AsSe3S2F (P1, #1) by rVV10 → hole mass (harmonic mean over directions) 0.717 m_e, shear modulus (Hill average) 7.83 GPa, Young's modulus (Hill average) 20.42 GPa, highest zone-centre vibration of the computed cell 458.7 cm⁻¹, Poisson's ratio (Hill average) 0.304
LuCo3B2 (P6/mmm, #191) by revTPSS → volume 10.0 Å³ per atom; vs observed: volume 10.77 Å³/atom (diffraction)
Hf6CO2 (P-31m, #162) by LAK → density of states within about 0.2 eV of the Fermi level 0.635 states/eV per atom
Mn2Fe4AlIn5 (I4/mmm, #139) by DFT-LDA (remark: doubtful: it includes the strain energy of another functional's geometry) → energy of mixing from MnFe2Al3 and MnFe2In3 in the P4/mmm structure 23.56 meV/atom
AuCuSc2Te4 (I-42m) by r2SCAN meta-GGA → hole mass (harmonic mean over directions) 0.893 m_e
Pb4Cd2S3Se3 (C2/m) by HSE06 hybrid DFT → lattice constant a 7.285 Å, lattice constant b 12.51 Å, lattice constant c 7.288 Å, density 7.421 g/cm³, mean distance to the nearest neighbour 2.835 Å, β of the conventional cell 110.9 °
LaFe2Ge2 (I4/mmm, #139) by DFT-LDA → density of states within about 0.2 eV of the Fermi level 0.804 states/eV per atom
V2Al3 (C2/m), +2% uniaxial strain along [001] by r2SCAN meta-GGA → longest distance from V to its first shell of neighbours 2.763 Å, mean transverse strain -0.540 %
Ba2AlNbO6 (Fm-3m, #225) by WC → volume 12.6 Å³ per atom
TaV2N3 (P6_3mc, #186) by r2SCAN meta-GGA → volume 11.4 Å³ per atom
ZrIr2Zn (P4/mmm, #123), +1.5% equibiaxial strain in (110), other strain components zero by r²SCAN+SOC → density of states within about 0.2 eV of the Fermi level 0.226 states/eV per atom, mean Fermi velocity 5.418 10⁵ m/s, energy relative to the unstrained cell 10.72 meV/atom, mean in-plane stress, positive in tension 7.173 GPa
LiK2BiF6 (R-3, #148) by r2SCAN meta-GGA → static dielectric constant 12.4
Sc2AlN3 (I4/mmm, #139), at 3 gigapascals by DFT (PBEsol) → lowest optical phonon at the zone centre (negative if imaginary) 162.0 cm⁻¹
Ti3Co2Cu3 (P-62m, #189) by r2SCAN meta-GGA → lowest optical phonon at the zone centre (negative if imaginary) 114.3 cm⁻¹
Al2NP (P3m1, #156), (11-20)-plane biaxial strain: +1.6% by r2SCAN meta-GGA → energy relative to the unstrained cell 6.052 meV/atom, mean in-plane stress, positive in tension 4.141 GPa
FeCoB2 (Imm2, #44) by r2SCAN meta-GGA → transverse speed of sound in a polycrystal 4.222 km/s, elastic Debye temperature 692.6 K
Cu2Pb3Se2Te3 (R3m, #160) by DFT (PBEsol) → density of states within about 0.2 eV of the Fermi level 0.459 states/eV per atom
SrAsH (P2_1/m, #11) by PBEsol0+SOC (remark: without LO-TO splitting) → highest zone-center phonon 1998 cm⁻¹
Pd2AgGa (P4/mmm) by PET-OMat-S (machine-learned potential) (remark: without LO-TO splitting) → highest zone-center phonon 204 cm⁻¹
Cs2TeBr3Cl3 (Cm, #8) by HSE06 hybrid DFT (remark: without LO-TO splitting) → highest zone-center phonon 262 cm⁻¹
Ti4GeC2Sb (P-6m2, #187) by OFR2 → volume 14.0 Å³ per atom
ordered Mg0.5Cd0.5S (P3m1, #156), [1-100] axis strained uniaxially by -1% by HSE06 hybrid DFT → theoretical smallest direct gap 2.838 eV
Cu2AlGaSTe3 (P1, #1) by HSE06 hybrid DFT (remark: doubtful: it includes the strain energy of another functional's geometry) → energy of mixing from Cu2Al2STe3 and Cu2Ga2STe3 in the C2 structure 0.400 meV/atom
Sc2HfC2 (Immm, #71) by DFT-LDA → density of states within about 0.4 eV of the Fermi level 0.460 states/eV per atom